First-principles data

According to MS0, SrMgZnAl2 in Imm2 (remark: doubtful: it includes the strain energy of another functional's geometry) has a ΔH_f of -0.24 eV/atom.

At the GGA-PBEsol level, PbHg3SeTe3 in No. 160 shows a mean atomic volume of 35.5 Å³/atom.

At the N12 level, Al3As2Sb in No. 44 shows an electron effective mass m* of 0.33 mₑ.

At the HSE level, beta-Ga2O3 in C2/m shows a theoretical energy gap of 4.11 eV. As measured, Ga2O3 (C2/m) has a band gap of 4.9 eV (bulk).

At the OFR2 level, TiTa2Nb3 in P4/mmm (-1.5% uniaxial strain along [110]) shows a DOS within ~0.2 eV of E_F of 1.646 states/eV per atom, a strain energy per atom of 1.247 meV per atom and a uniaxial stress (tension positive) of -1.511 GPa.

At the GGA-PBEsol level, TiZn in No. 65 shows a ΔH_f of -0.21 eV/atom.

At the HSE level, Ba3Sr3S2Se4 in No. 8 shows a ΔH_f of -2.27 eV/atom.

According to HSE, cadmium zirconate in No. 62 has a theoretical energy gap of 4.16 eV.

According to vdW-DF-C09, CdZn2Se3 in No. 44 (P = 1 GPa) has a mean atomic volume of 24.3 Å³/atom.

At the GGA-PBEsol level, CdHg3Te4 in I-42m (+2.25% shear strain between [001] and [110]) (remark: without LO-TO splitting) shows a highest-frequency Γ mode without LO–TO splitting of 150 cm-1.

At the PET-OMat-S (machine-learned potential) level, NiRh2 in No. 139 shows a mean atomic volume of 13.0 Å³/atom.

According to GGA-PBEsol, KRhF6 in No. 148 has a ΔH_f of -1.87 eV/atom.

At the r²SCAN level, Rb4AgH5 in R-3m shows a lowest Γ-point phonon frequency excluding acoustic modes (imaginary reported as negative) of -441.1 cm-1, an average high-frequency dielectric constant of 3.897 and a mean long-wavelength refractive index of 1.974.

At the CHGNet 0.3.0 (machine-learned potential) level, Ti6O in No. 162 ([11-20] axis strained uniaxially by +1%) shows a mean atomic volume of 15.5 Å³/atom. Experiment gives unstrained Ti6O (P-31m) a volume of 15.43 Å³/atom (diffraction).

At the GGA-PBEsol level, GaSb3N3As in No. 156 shows a mean atomic volume of 18.7 Å³/atom.

According to GGA-PBEsol, MnCd3O4 in No. 47 (remark: not the ground state) has a lowest Γ-point phonon frequency excluding acoustic modes (imaginary reported as negative) of -79.28 cm-1.

According to GGA-PBEsol, Ca6Al2O in C2/m has a mean atomic volume of 25.9 Å³/atom.

According to PET-OMAD-S (machine-learned potential), BeCu2GeS4 in No. 121 (remark: without LO-TO splitting) has a highest-frequency Γ mode without LO–TO splitting of 555 cm-1.

According to PET-OMAD-S (machine-learned potential), Cd3MgSeTe3 in R3m has a bulk modulus K of 41 GPa.

At the HSE level, VPd5 in No. 65 shows a mean atomic volume of 14.9 Å³/atom.

According to MACE-MPA-0 (machine-learned potential), Mg2CdZnSe4 in No. 115 has a mean atomic volume of 27.0 Å³/atom.

According to r2SCAN+D3(BJ), niobium ditelluride in No. 160 (remark: without LO-TO splitting) has a highest-frequency Γ mode without LO–TO splitting of 239 cm-1. When NbTe2 (monoclinic distorted 1T, C2/m) is measured, the highest zone-centre phonon is 254.1 cm⁻¹ (Raman spectroscopy).

At the r²SCAN level, In4N3P in No. 8 shows an avg. 1NN shell distance (In site) of 2.216 Å.

According to optB88-vdW, TiSnPtSe6 in No. 149 has a mean atomic volume of 25.0 Å³/atom.